Computed values

formula; space group; experimental value; method; remark; atomic volume [Å³/atom]
niobium(V) iodide; P-1, triclinic; volume = 37.95 Å³/atom (diffraction); rev-vdW-DF2; has imaginary modes; 39
zirconium(III) chloride; P6_3/mcm, hexagonal; ZrCl3 (C2/m): volume = 40.84 Å³/atom (diffraction); rev-vdW-DF2; "has imaginary modes; open d shells are described poorly without a U"; 26